Simulation summary

formula	space group	system	theory	remark	result	measured
InGaSSe	P6̄m2	-3% uniaxial deformation along [0001]	PBE+D3(BJ)	without LO-TO splitting	highest zone-center phonon 317 cm-1	-
Hf₃Ge₃N₈	R3	-	PBE0@PBE	-	calculated smallest direct gap 3.038 eV	-
CdCoTe2	R3m	-	GGA-PBEsol	not the ground state	density of states within about 0.2 eV of the Fermi level 0.761 states/eV per atom; mean Fermi velocity 3.152 10⁵ m/s; spin polarisation near the Fermi level -22.33 %; largest spin moment on one atom 1.371 μB	-
Nb₂As₃	C2/m	-	GGA-PBEsol	doubtful: the average over energy may be far from the value at the Fermi level itself, and can even change the other way	density of states within about 0.2 eV of the Fermi level 0.433 states/eV per atom	-
CrFeB₂	I4₁md	-	revPBE	-	magnetic moment 0.51 μB/atom	-
FePd	Pm-3m	-	GGA-PBE	not the ground state	largest spin moment on one atom 3.093 μB	FePd (P4/mmm): ordered moment = 3.01 μB (powder, for Fe, neutron diffraction at room temperature)
ordered MgSe₀.₂₅Te₀.₇₅	R3m	-	GGA-PBEsol	-	volume 31.5 Å³/atom	-
InBP₂	P4̄m2	-	PET-OMAD-S (machine-learned potential)	-	volume 17.5 Å³/atom	-
Sc₄Ir₇Co	C2/m	+0.8% uniaxial deformation along [001]	GGA-PBE	-	density of states within about 0.4 eV of the Fermi level 0.849 states/eV per atom	-
Hg3SeTe2	P3m1	-2.4% uniaxial strain along [0001]	PET-OMAD-S (machine-learned potential)	-	volume 32.4 Å³/atom	-
Mo2S3Se	P3m1	-1.5% uniaxial strain along [1-100]	GFN1-xTB (tight binding)	doubtful: it relaxed to a cell whose proportions differ from the given one's by over 8%	volume 18.3 Å³/atom	-
PbSn₃O₄	-	2D sheet, uniaxial strain of +2.4% parallel to the shortest primitive vector, no Poisson relaxation	LDA	doubtful	ionization potential 4.85 eV	-
LiH	Fm-3m	+1.5% uniaxial strain along [110]	LDA	-	volume 7.8 Å³/atom	unstrained LiH (Fm-3m): volume = 8.45 Å³/atom (diffraction)
AuBr	F4̄3m	-	r²SCAN	-	volume 30.0 Å³/atom	AuBr (I41/amd): volume = 27.85 Å³/atom (diffraction)
perovskite BaSnO₃	-	+1% strain along [001], no Poisson relaxation	GGA-PBEsol	doubtful	hole mass (harmonic mean over directions) 0.976 m_e	-
HfVW₂Si₄	Pmm2	lattice fixed to that of HfTiW₂Si₄	GGA-PBE	-	density of states within about 0.2 eV of the Fermi level 0.588 states/eV per atom	-
In₂AlSbAs₂	I4̄m2	ε_biax = -3% in the (001) plane, all other strains zero	GGA-PBE	without LO-TO splitting	highest zone-center phonon 340 cm-1	-
CoNi₃Si₈	Pm3̄m	-	GGA-PBE	-	volume 13.1 Å³/atom	-
willemite-II Si₃N₄	I4̄3d	-	non-SCC DFTB (tight binding)	-	volume 9.5 Å³/atom	Si3N4 (P63/m): volume = 10.40 Å³/atom (295 K, diffraction)
β-quartz SiO₂	-	+1% uniaxial deformation along [112̄0]	r²SCAN	-	lattice constant c 5.515 Å; density 2.425 g/cm³; mean distance to the nearest neighbour 1.610 Å; shortest distance from Si to its first shell of neighbours 1.609 Å; longest distance from Si to its first shell of neighbours 1.611 Å; mean transverse strain -0.326 %	unstrained SiO2 (high quartz, P6222): a = 4.999, c = 5.457 Å (high-temperature form); unstrained SiO2 (β-quartz, P6222): density = 2.533 g/cm³
α-GeTe	-	-	PET-OMat-S (machine-learned potential)	-	elastic constant C44 23.72 GPa; Poisson's ratio (Hill average) 0.228; longitudinal speed of sound in a polycrystal 3.067 km/s; transverse speed of sound in a polycrystal 1.820 km/s; elastic Debye temperature 196.8 K	Poisson's ratio = 0.27 (resonant ultrasound spectroscopy at room temperature), longitudinal speed of sound = 3.384 km/s (rhombohedral, ceramic, 300 K, ultrasonic flaw detector), transverse speed of sound = 1.8 km/s (polycrystal, resonant ultrasound spectroscopy), Debye temperature = 205 K (trigonal, distorted NaCl, calorimetric, three-dimensional Debye fit, 50 K to room temperature)
AgCuCoSn	R3m	-	GGA-PBEsol	-	formation energy 0.16 eV/atom	-
TiFe	Pm-3m	-	AM05	-	volume 12.4 Å³/atom	volume = 13.18 Å³/atom (diffraction)
Th2Co17	R-3m	-1.5% uniaxial strain along [11-20]	GGA-PBEsol	-	mean transverse strain 0.495 %	-
Ga₄Te₂SeS	Cm	-	LDA	-	hole mass (harmonic mean over directions) 0.192 m_e	-
ordered MoSe₁.₅Te₀.₅	Imm2	biaxial ε_∥ = +3%, (010) plane	rev-vdW-DF2	-	hole mass (harmonic mean over directions) 0.909 m_e; energy relative to the unstrained cell 21.58 meV/atom; mean in-plane stress, positive in tension 5.180 GPa	-
Nb2O5	Pmmn	-	GGA-PBEsol	-	volume 13.9 Å³/atom	Nb2O5 (C2/c): volume = 11.91 Å³/atom (diffraction)
GaSb	P63mc	on the lattice of InSb	GGA-PBE	-	lowest optical phonon at the zone centre (negative if imaginary) 48.83 cm⁻¹	-
ordered Hf₀.₅Ti₀.₅O₂	C2/m	biaxial ε_∥ = -2.4%, (001) plane	GGA-PBEsol	-	lattice constant a 10.49 Å; lattice constant b 3.785 Å; lattice constant c 7.807 Å; density 6.558 g/cm³; mean distance to the nearest neighbour 1.953 Å; shortest distance from Hf to its first shell of neighbours 1.980 Å	unstrained Hf0.5Ti0.5O2 (Pbcn): density = 7.21 g/cm³
La₂Pd₂Pb	P4/mbm	-	GGA-PBEsol	-	density of states within about 0.2 eV of the Fermi level 0.646 states/eV per atom	-
Ga6Te2Se3S	Cm	-	r2SCAN+D3(BJ)	-	formation energy -0.59 eV/atom	-
TiO2	P3121	-	GW (G0W0@PBE)	-	calculated band gap 5.61 eV	TiO2 (anatase, I41/amd): band gap = 3.26 eV